[r²SCAN] ZrNbGa6 in P4/mmm: electric field gradient Vzz at Zr = -0.46 ×10²¹ V/m², quadrupole asymmetry parameter for zirconium = 0.00, magnitude of e²qQ/h at the Zr site = 1.98 MHz, highest NQR transition frequency for Zr = 0.593 MHz, electric field gradient Vzz at Nb = -6.85 ×10²¹ V/m², quadrupole asymmetry parameter for niobium = 0.00
[r2SCAN+U] LiPuVF6 in P-31c: net spin moment = 0.89 μ_B/atom
[r²SCAN] TaNi4Pt in F-43m: average Bader volume per Ta atom = 12.6 Å^3, average Bader volume per Ni atom = 10.5 Å^3, average Bader volume per Pt atom = 17.8 Å^3
[r²SCAN] RhPt3Sn in Cmcm: minimum platinum–tin bond distance d_min = 2.76 Å, Pt–Pt nearest-neighbor distance = 2.79 Å, minimum rhodium–platinum bond distance d_min = 2.80 Å
[r2SCAN shifted to the HSE06 gap] Rb2La2PuO6 in C2/m: refractive index at 589 nm nearly normal to the ab plane = 1.72, refractive index n along [010] at λ = 589 nm = 1.87, refractive index n at 6° from [100] (λ = 589 nm) = 1.87
[r²SCAN] Mg2ZrIn5 in I4/mmm: Fermi-level DOS projected onto Zr 4d orbitals (per eV per Zr atom) = 1.03, Fermi-level DOS projected onto In 5s orbitals (per eV per In atom) = 0.10, Fermi-level DOS projected onto In 5p orbitals (per eV per In atom) = 0.30
[r²SCAN] TiCo2Au in P4/mmm: absorption cross section per particle volume (C_abs/V) for a small sphere immersed in water, 400 to 700 nm = 8.0 μm²/μm³, absorption cross section per particle volume (C_abs/V) for a small sphere immersed in water, 700 to 1350 nm = 1.9 μm²/μm³
[r²SCAN] Ba3Pd2Ga9 in Immm: interband imaginary permittivity ε″ at 0.5 eV = 53, interband imaginary permittivity ε″ at 0.75 eV = 35, interband imaginary permittivity ε″ at 1 eV = 31, interband imaginary permittivity ε″ at 1.25 eV = 29, interband imaginary permittivity ε″ at 1.5 eV = 26, interband imaginary permittivity ε″ at 2 eV = 23
[r²SCAN] Ti2Sn in P63/mmc: K0 = 122 GPa
[r²SCAN] Zr3PdPt2In3 in P-62m: shear elastic modulus = 63.1 GPa, E-modulus = 166 GPa, Poisson ratio = 0.31, density = 10.6 g/cc, bulk modulus B = 146 GPa, universal elastic anisotropy index = 0.50
[HSE06] GdErAg2S4 in Cmm2 (remark: 4f levels left out): theoretical minimum direct energy gap = 2.23 eV
[r2SCAN+rVV10] Sr6SbP2I3 in C2/m: energy above the convex hull = 10 meV/atom, cohesive energy (E_coh) = 3.80 eV per atom, density = 4.21 g/cc, heat of formation with spin-orbit effects included = -1.632 eV per atom
[r²SCAN] NiSi (nickel monosilicide) in C2/m: K0 = 168 GPa; vs expt.: NiSi (Pnma): bulk modulus 165 GPa (powder, 300 K, synchrotron X-ray diffraction in a diamond anvil cell)
[r²SCAN] Sr3Mg4Pd4 in Immm: average Bader volume per Sr atom = 19.9 Å^3, average Bader volume per Mg atom = 9.1 Å^3, average Bader volume per Pd atom = 40.8 Å^3
[r²SCAN] Sr3AuGa in C2/m: electric field gradient Vzz at Ga = 6.83 ×10²¹ V/m², quadrupole asymmetry parameter for gallium = 0.77, magnitude of e²qQ/h at the Ga site = 28.2 MHz, highest NQR transition frequency for Ga = 15.5 MHz
[r²SCAN] YZr2Rh3 in P4/mmm: interband imaginary permittivity ε″ at 3 eV = 12, interband imaginary permittivity ε″ at 5 eV = 12
[r²SCAN] Zr3Ir in I-42m: optical reflectivity R at 450 nm = 52 %, optical reflectivity R at 550 nm = 59 %, optical reflectivity R at 633 nm = 60 %, optical reflectivity R at 650 nm = 60 %
[r2SCAN+U+rVV10] Rb2Cu3PaCl12 in C2/m: theoretical band gap of the insulating spin channel = 0.55 eV
[r²SCAN] PtIn4 in I4/mmm: average Bader volume per Pt atom = 25.1 Å^3, average Bader volume per In atom = 24.6 Å^3
[r²SCAN] MgNiAs in Pnma: average imaginary part of the interband relative permittivity (800–2500 nm) = 18
[r²SCAN] BaAu3As in I4mm: CIELAB lightness L* = 76, CIELAB a* = -4, colour coordinate b* = -1, chroma C* = 4
[r²SCAN] Al2PuAmO6 in Cm: cell volume per atom = 10.6 A^3/atom
[r2SCAN+U shifted to the HSE06 gap] La3Mn2Sb3O14 in R-3m: theoretical blueshift of the absorption onset from the bandgap = 0.90 eV, direct absorption edge (α = 10 μm⁻¹) = 5.08 eV, optical absorption coefficient for vertical transitions at a wavelength of 589 nm = 0.00 per μm, ideal solar cell efficiency for a 0.5 μm thick absorber with direct absorption only = 3.4 %
[r²SCAN] LaSc2Ag in P4mm: K0 = 53 GPa